Ca2FeO3Cl in P4/nmm by HSE06 -> calculated smallest valence-to-conduction band separation at the same k-point 3.90 eV [lab value: optical gap = 2.19 eV (from a direct-gap Tauc fit, at an unstated temperature, by optical absorption)]
Fr$_{2}$RhO$_{3}$ in #63 by HSE06 -> calculated smallest valence-to-conduction band separation at the same k-point 2.07 eV
Rb$_{2}$CuBr$_{5}$ in #107 by HSE06 -> calculated smallest valence-to-conduction band separation at the same k-point 0.96 eV, calculated band gap including spin-orbit coupling 0.88 eV
Ag$_{2}$TiV$_{2}$S$_{6}$ in #12 by HSE06 -> calculated smallest valence-to-conduction band separation at the same k-point 0.61 eV